Calculated properties

* A15 Nb3Ge: DFT (r2SCAN) ρ 8.56 g cm⁻³, E_hull (compound itself excluded from the hull) 50 meV per atom, cohesive energy E_c 6.13 eV atom⁻¹, N(E_F) 1.34 per eV per atom [experiment: density = 8.47 g/cm³ (β-W type, X-ray density)]
* MnFeScO4 (space group Imma, #74): DFT (r2SCAN) cell volume per atom 11.5 Å^3/atom
* In2ZrF6 (space group P-3m1, #164): DFT (PBE) magnetic moment 0.00 μB/atom
* Mn2V3F12 (space group C2, #5): r²SCAN+U calculated bandgap energy 0.06 eV
* η-Mn3N2 (space group I4/mmm, #139): DFT (r2SCAN) largest atomic magnetic moment 3.39 μB, saturation magnetization 0.00 T, magnitude of the spin polarization at the Fermi level 0.0 %, energy of the lowest non-ferromagnetic order relative to the ferromagnetic state -263.3 meV per magnetic atom [experiment: ordered moment = 3.4 μB (for Mn, 11 K, neutron powder diffraction)]
* LiSCN (space group Pnma, #62): DFT (PBE) cell volume per atom 16.5 Å^3/atom
* BaGa2GeSe6 (space group P1): r²SCAN+rVV10 cell volume per atom 26.5 Å^3/atom
* LaPt2Ga (space group Cmcm, #63): DFT (PBE) modulus of elasticity in shear 34.7 GPa, elastic modulus (E) 95 GPa